Simulation summary

HSE06 run on Ni4Nb [No. 87] finished: formation energy from the elements = -0.10 eV/atom
optB88-vdW run on wurtzite zinc telluride [No. 186] finished: atomic volume = 30.1 Å^3/atom; vs experiment: volume 27.59 Å³/atom (diffraction)
MACE-MPA-0 (machine-learned potential) run on calcium metaniobate [No. 12] finished: atomic volume = 14.4 Å^3/atom; vs experiment: CaNb2O6 (Pbcn): volume 12.41 Å³/atom (diffraction)
PBEsol run on calcium gallate [No. 11] (remark: doubtful) finished: hole effective mass (harmonic mean over directions) = 1.473 m0